Calculated properties

With SOGGA, we obtain for the (010) face of CdHg$_{4}$S$_{2}$Se$_{3}$ in Imm2, no. 44 (8.5 Å slab) an electron affinity of 4.69 eV.

In experiments on AgInSe2 (I-42d), the volume is 27.00 Å³/atom (diffraction). With PBEsol, we obtain for AISe in P3m1, no. 156 a volume of 27.5 Å³/atom.

Calculations on the (010) surface of BiIn3S6 in P21/m (7.7 Å film) with PBEsol yield a surface energy of 0.43 J/m2.

With rVV10, we obtain for Fe substituting for Ni in NiGe in P4/nmm (1 in 16) (remark: doubtful: it includes the strain energy of another functional's geometry) a substitution energy of 0.40 eV.

With r²SCAN+rVV10, we obtain for a neutral missing sulfur atom (v$_{\mathrm{S}}$) (site 3 of 4) in GeSb$_{4}$S$_{7}$ in P$\bar{3}$m1, no. 164 (36-atom supercell) a computed widest gap near the Fermi level of 0.359 eV and a computed gap between filled and empty levels of 0.359 eV.

Calculations on the (010) face of CdHgZnSe$_{3}$ in Cm, no. 8 (8.4 Å slab) with HSE06 yield an ionization energy of 6.12 eV.

With OFR2, we obtain for a palladium dopant on a platinum site (Pd$_{\mathrm{Pt}}$) in BaPtP$_{2}$ in P2/m, no. 10 (1-in-8 replacement) a density of states within about 0.4 eV of the Fermi level of 0.135 states/eV per atom.

Calculations on rock-salt scandium monoselenide with r²SCAN+rVV10 yield a density of states within about 0.4 eV of the Fermi level of 0.633 states/eV per atom.

Calculations on the (001) face of MnFe$_{2}$Pt$_{8}$ in C2/m, no. 12 (11.8 Å slab) with PBEsol yield a net moment of 1.11 μB/atom.

With r2SCAN, we obtain for the (100) face of SrB$_{2}$C$_{2}$ in P4/mbm, no. 127 (8.1 Å slab) an electron affinity of 3.19 eV.

Calculations on Ag$_{8}$Sn in I4/mmm, no. 139 with r²SCAN+SOC (remark: doubtful) yield a density of states within about 0.4 eV of the Fermi level of 0.252 states/eV per atom.

With r2SCAN, we obtain for Pt$_{6}$AgIn in P4/mmm, no. 123 a density of states within about 0.4 eV of the Fermi level of 0.776 states/eV per atom.